Simulation summary

When Ge3Bi2Se3Te3 [C2/m] is calculated with SevenNet-0 (machine-learned potential) (remark: without LO-TO splitting), the highest phonon wavenumber at q = 0 (without LO–TO splitting) is 183 cm-1.

When Sn3Ge4Si3 [Cm] is calculated with MACE-MPA-0 (machine-learned potential) (remark: without LO-TO splitting), the highest phonon wavenumber at q = 0 (without LO–TO splitting) is 368 cm-1.

We ran rSCAN on intermetallic InGa [R-3m] (remark: doubtful: it includes the strain energy of another functional's geometry) and found that its E − E(CsCl-type) is -2.08 meV atom⁻¹.

When IrPdGeSi [Pmn21] is calculated with PET-OMat-S (machine-learned potential) (remark: without LO-TO splitting), the highest phonon wavenumber at q = 0 (without LO–TO splitting) is 377 cm-1.

We ran DFT (PBEsol) on W3MoSi8 (tungsten molybdenum silicide) [C2/m] and found that its average volume per atom is 13.4 Å3/atom.

When Ga2PAs [P3m1] is calculated with r2SCAN+D4, the average volume per atom is 21.2 Å3/atom.

We ran DFT (PBEsol) on SrHfCO [P3m1] and found that its formation energy per atom is -1.48 eV atom⁻¹.

We ran rVV10 on graphite (C) [P63/mmc] (+2% biaxial strain in the (0001) plane) (remark: without LO-TO splitting) and found that its highest phonon wavenumber at q = 0 (without LO–TO splitting) is 1411 cm-1. In the lab, unstrained C (hexagonal graphite, P63/mmc) shows a highest zone-centre phonon of 1588 cm⁻¹ (infrared spectroscopy).

We ran vdW-DF-C09 on Mo2Se3Te [P3m1] (uniaxially strained by +0.5% along [11-20]) and found that its harmonic mean of the directional hole effective masses is 1.108 m_0.

We ran DFT (PBEsol) on fluorite hafnium(II) hydride and found that its average volume per atom is 8.6 Å3/atom. Measurements on HfH2 (I4/mmm) find a volume of 8.79 Å³/atom (diffraction).

When NbTiO4 [Cmmm] is calculated with DFT (PBEsol), the crystal density is 5.144 g/cc, the average nearest-neighbor distance ⟨dNN⟩ is 1.982 Å, the lattice parameter a is 6.620 Å, the unit-cell parameter b is 6.754 Å, the c lattice constant is 2.956 Å and the average distance from the Nb site to its 6 nearest neighbors is 2.021 Å.

When MgZn2O3 [Cm] is calculated with DFT (PBEsol), the average volume per atom is 11.8 Å3/atom.

We ran MACE-MPA-0 (machine-learned potential) on LiAg3I4 (lithium silver iodide) [C2/m] and found that its bulk modulus B is 27 GPa.

We ran DFT (PBE) on WNbC2 (tungsten niobium carbide) [R-3m] and found that its crystal density is 11.50 g/cc, its average nearest-neighbor distance ⟨dNN⟩ is 2.204 Å, its lattice parameter a is 3.132 Å, its c lattice constant is 15.34 Å and its average distance from the W site to its 6 nearest neighbors is 2.193 Å.

When intermetallic MgAuBi [P4/nmm] is calculated with r2SCAN+D4+SOC, the mean density of states in a window of roughly ±0.2 eV centred on EF is 0.199 states/eV per atom.

When Ti4TaC5 [R-3m] is calculated with DFT (PBEsol), the mean density of states in a window of roughly ±0.2 eV centred on EF is 0.228 states/eV per atom.